Simulation summary

We ran SevenNet-0 (machine-learned potential) on Si3Sb4 (P63, #173) (remark: without LO-TO splitting) and found that its top zone-centre optical mode is 347 cm^-1.

When alpha-BiFeO3 (P = 5 GPa) is calculated with DFT-PBEsol (remark: without LO-TO splitting), the top zone-centre optical mode is 586 cm^-1. As measured, BiFeO3 (rhombohedral R3c) at ambient pressure has a highest zone-centre phonon of 525 cm⁻¹ (bulk sample, E mode, Raman spectroscopy).

When InGaSe2 (P-6m2) is calculated with PBE+D3(BJ), the C33 is 35.90 GPa, the C44 is 9.08 GPa and the νH is 0.279.

When hcp Mg (P63/mmc, #194) is calculated with SCAN (remark: doubtful), the mean Fermi speed is 9.249 10⁵ m/s.

We ran SCAN on TaCr3VN5 (Cm, #8) (ε_[010] = +1.2%, uniaxial) and found that its V/N is 8.8 A^3/atom.

When ordered Sn0.5Ge0.5 (P63mc, #186) is calculated with WC (remark: doubtful: it includes the strain energy of another functional's geometry), the ΔE (vs. P2/c phase) is -54.69 meV/atom.

When Li3VO4 (Pmn21) (+1.5% biaxial strain in the (001) plane, other dimensions held) is calculated with DFT (LDA), the theoretical direct gap Eg,dir is 3.955 eV. Experimentally, unstrained Li3VO4 (Pmn21) has an optical gap of 3.87 eV (single crystal, UV-visible transmission edge).

When ordered W0.75Mo0.25S2 (Imm2, #44) (biaxial ε∥ = +1.5%, (010) plane) is calculated with PBE+D3(BJ), the longest S–neighbour distance in the first coordination sphere is 2.418 Å and the εzz (z normal to the (010) plane) is -0.477 %.

When Ti3Mn3InSb (Amm2) is calculated with DFT (LDA) (remark: doubtful: it includes the strain energy of another functional's geometry), the ΔHf is 0.00 eV/atom.

We ran DFT-PBE on Fe2Co2PtNi (P4mm, #99) (biaxial ε∥ = +2.4%, (001) plane) and found that its εzz (z normal to the (001) plane) is -3.335 %.

When ordered In0.5Ga1.5O3 (Cm, #8) (ε = -3% along [100], all other strain components zero) is calculated with PET-OMat-S+D3(BJ) (machine-learned potential), the strain energy is 6.672 meV/atom and the uniaxial stress σ (positive in tension) is -6.173 GPa.

When 1T-SnSe2 (P-3m1) (+2% uniaxial strain along [1-100], other dimensions held) is calculated with rev-vdW-DF2 (remark: without LO-TO splitting), the top zone-centre optical mode is 224 cm^-1.

When Ce (P63/mmc, #194) is calculated with DFT-PBE, the DOS within ~0.2 eV of EF is 2.603 states/eV per atom and the mean Fermi speed is 2.698 10⁵ m/s.

When NbC (P63/mmc, #194) (lattice fixed to that of NbN) is calculated with DFT-PBEsol, the lowest optical phonon frequency at Γ (imaginary shown as negative) is 173.6 cm^-1.

We ran DFT (LDA) on ScHO2 (Cmc21) (at 6 GPa) and found that its V/N is 9.3 A^3/atom.

When rocksalt KCl (P = 2 GPa) is calculated with GW (G0W0@PBE), the theoretical direct gap Eg,dir is 8.345 eV. Measurements on KCl (Fm-3m) at ambient pressure find a band gap of 8.7 eV.